Simulation summary

* rhombohedral BaTiO3 in R3m: GW (G0W0 from LDA) theoretical minimum vertical band gap 4.335 eV [experimental value: BaTiO3 (tetragonal, P4mm): smallest direct gap 3.13 eV (single crystal, 298 K, from k^2 extrapolation, optical absorption edge)]
* Ga₂TeSe, sheet: HSE06@PBE theoretical minimum vertical band gap 1.944 eV
* InB7N8 in Amm2: PET-OMAD-S+D3(BJ) (machine-learned potential) mean atomic volume 9.9 Å3/atom
* ZrSi in Cmmm: PBEsol mean density of states in a window of roughly ±0.2 eV centred on EF 0.469 states/eV per atom, average band velocity magnitude at EF 4.791 10⁵ m/s
* Fe₅B₂Si in I4/mcm, (001)-plane biaxial strain: -2.4%: PBE relative change in the (001) interplanar spacing 2.582 %
* HfSnTe₂Se₂ in C2, uniaxially strained by +0.75% along [100]: GLLB-SC theoretical energy band gap 1.09 eV
* CrMn₂₂B₃C₃ in R3m: PBE lattice parameter along the a axis 7.378 angstrom, cell parameter along the c axis 18.06 angstrom
* m-ZrO₂, uniaxially strained by +1% along [001]: rigid-ion Morse (force field) mean atomic volume 11.9 Å3/atom [experimental value: unstrained ZrO2 (P21/c): volume 11.74 Å³/atom (diffraction)]